Calculated properties

| Crystal | Space group | Theory | Remark | Result | experimental value |
|---|---|---|---|---|---|
| alpha-Bi2O3 | P21/c | MACE-MPA-0 (a learned potential that was trained on PBE), at its own relaxed structure and not DFT's | - | formation enthalpy -1.18 eV/atom | formation enthalpy = -570.7 kJ/mol (298 K, Kubaschewski thermochemical tables) |
| EuIr$_{2}$Si$_{2}$ | I4/mmm, No. 139 | r²SCAN | - | formation enthalpy -1.06 eV/atom | - |
| monoclinic CuF$_{2}$ | - | r2SCAN0 | in its own antiferromagnetic order | net magnetic moment μ 0.00 Bohr magnetons per atom | - |
| Ni31Si12 | P321 | PBE+D3 | - | C$_{33}$ 330 GPa; C$_{44}$ 66.9 GPa; C$_{66}$ 79.4 GPa | - |
| BaGa4Se7 | Pc | PBE | - | formation enthalpy -0.88 eV/atom | - |
| Pb$_{5}$S$_{2}$I$_{6}$ | C2/m, No. 12 | PBE | - | formation enthalpy -0.61 eV/atom | - |
| chalcopyrite CdSnAs$_{2}$ | I$\bar{4}$2d, No. 122 | AM05 | - | C$_{33}$ 72.5 GPa; C$_{44}$ 33.6 GPa; C$_{66}$ 33.2 GPa | - |
| BaNiF4 | Cmc21 | RPBE | - | a-axis length 4.255 Å; unit-cell edge length b 15.241 Å; lattice parameter c 5.971 Å | a = 4.159, b = 14.492, c = 5.808 Å (296 K, diffraction, on the paper's own axes) |
| B2 RuGa | Pm$\bar{3}$m, No. 221 | LAK | - | local spin moment on Ru 0.30 μB | - |
| kesterite Cu2ZnGeS4 | - | r2SCAN+D4 | - | calculated energy gap 1.07 eV | band gap = 2.25 eV (single crystal, spectroscopic ellipsometry at room temperature) |
| rock-salt CdO | - | MS2 | - | a-axis length 4.695 Å | a = 4.695 Å (rock salt, X-ray diffraction) |
| cubic CoSe2 | Pa-3 | AM05 | - | a-axis length 5.727 Å | a = 5.85 Å (C2 (pyrite type)) |
| KInS$_{2}$ | C2/c, No. 15 | PBE0 | - | calculated minimum direct band gap 3.90 eV | - |
| sperrylite (PtAs$_{2}$) | - | HSE06, corrected for spin-orbit coupling | - | formation enthalpy -0.65 eV/atom | formation enthalpy = -175.7 kJ/mol, or -0.6071 eV/atom (powder, 298 K, torsion effusion decomposition pressures) |
| CrOCl | Pmmn, No. 59 | r2SCAN+D3 | - | formation enthalpy -2.04 eV/atom | formation enthalpy = -139 kcal/mol |
| FeGe(OH)$_{6}$ | P1, No. 1 | PBE+D3 | D3 may have made this false | net magnetic moment μ 0.29 Bohr magnetons per atom | - |